Eu3In2P4 (Pnnm) | BEEF-vdW | cell parameter a: 6.719 Å | lattice parameter b: 16.135 Å | c-axis length: 4.334 Å [experimental value: a = 6.699, b = 16.097, c = 4.271 Å (90 K, diffraction, on the paper's own axes)]
cesium hydroxide (CsOH) (Cmc21) | PBEsol | cell parameter a: 4.304 Å | lattice parameter b: 11.115 Å | c-axis length: 4.385 Å
dwornikite (NiSO4·H2O) | LDA | cell parameter a: 6.571 Å | lattice parameter b: 7.566 Å | c-axis length: 7.242 Å | β: 117.45 ° [experimental value: a = 6.829, b = 7.605, c = 7.463 Å (monoclinic kieserite type (alpha), single crystal, 293 K, C2/c setting, single-crystal XRD, on the paper's own axes)]
BaSnS2 (P21/c) | rev-vdW-DF2 | cell parameter a: 6.109 Å | lattice parameter b: 12.175 Å | c-axis length: 6.255 Å | β: 96.55 ° [experimental value: a = 6.092, b = 12.162, c = 6.246 Å (monoclinic, P21/c setting, powder XRD, on the paper's own axes)]
zinc-blende BeS (F-43m) | PBE0 | cell parameter a: 4.855 Å [experimental value: a = 4.862 Å (zinc blende)]
hemimorphite (Zn4Si2O7(OH)2·H2O) | optB86b-vdW | cell parameter a: 8.460 Å | lattice parameter b: 10.772 Å | c-axis length: 5.109 Å [experimental value: a = 8.366, b = 10.714, c = 5.113 Å (70 K, diffraction, on the paper's own axes)]
rhombohedral antimony triiodide (R-3) | revPBE+D3 | cell parameter a: 7.323 Å | c-axis length: 20.288 Å [experimental value: a = 7.466, c = 20.89 Å (BiI3 type, rhombohedral, hexagonal axes)]
delta-erbium(III) sulfide (P21/m) | optB86b-vdW | cell parameter a: 10.056 Å | lattice parameter b: 3.950 Å | c-axis length: 17.408 Å | β: 98.67 °
K3CdB5O10 (P21/c) | rev-vdW-DF2 | cell parameter a: 7.526 Å | lattice parameter b: 19.012 Å | c-axis length: 8.376 Å | β: 119.74 °
half-Heusler TiNiSb | optB86b-vdW | cell parameter a: 5.910 Å [experimental value: a = 5.878 Å (diffraction)]
Nd3Te4 (I-43d) | revTPSS | cell parameter a: 9.461 Å [experimental value: a = 9.43 Å (Th3P4 type)]
boron carbide (B4C) (Cm) | vdW-DF3-opt2 | cell parameter a: 8.754 Å | lattice parameter b: 5.593 Å | c-axis length: 5.040 Å | β: 118.77 °